* orthorhombic ordered Mg0.25Zn0.75O [Amm2]: r2SCAN calculated bandgap energy 1.67 eV [lab value: Mg0.25Zn0.75O (alloy, P63mc): band gap = 3.83 eV (film, optical absorption)]
* tetragonal HfO8Si2Sn [I-4m2]: HSE06@PBE calculated bandgap energy 4.77 eV
* 8H-SZn, initialized in form 1 of P63mc: HSE06 calculated bandgap energy 3.49 eV [lab value: band gap = 3.83 eV (8H)]
* trigonal ordered SnS0.5Se1.5 [P-3m1], cell parameters taken from Mo2SSe3: PBE+D3(BJ) calculated bandgap energy 0.00 eV
* trigonal Au3CsSe2 [P-3m1], cell parameters taken from CsAu3S2: HSE06@PBE calculated bandgap energy 1.95 eV
* tetragonal PW [I4_1md], +3% [100] uniaxial strain, lateral dimensions fixed: PBEsol calculated bandgap energy 0.00 eV [lab value: unstrained PW (Pnma): band gap = 0 eV (a metal, no gap)]
* CdCl2, two-dimensional structure: PBEsol calculated bandgap energy 3.79 eV
* tetragonal Ir5Sn7 [I4mm], uniaxial [001] strain of -1.5%: PBE calculated bandgap energy 0.00 eV
* Li2BiAsF12 [P-1]: HSE06@PBE calculated bandgap energy 4.92 eV
* monoclinic Ga3LuO6 [Cm]: PBEsol (remark: doubtful: it relaxed to a cell whose proportions differ from the given one's by over 8%) calculated bandgap energy 2.26 eV
* monoclinic BiO3Sr [P2_1/c]: AM05 calculated bandgap energy 0.49 eV
* orthorhombic AlBi2LaO6 [Pmn2_1]: HSE06 calculated bandgap energy 3.07 eV
* KNbO3 [Pm-3m]: AM05 calculated bandgap energy 1.51 eV
* GeZr2O6 [C2], +1.5% uniaxial strain along [001], other dimensions held: HSE06@PBE calculated bandgap energy 6.16 eV
* BiSbTe3, two-dimensional structure: PBEsol calculated bandgap energy 0.72 eV
* CaAgZn [C2/m], -1.5% biaxial strain in the (001) plane: WC calculated bandgap energy 0.00 eV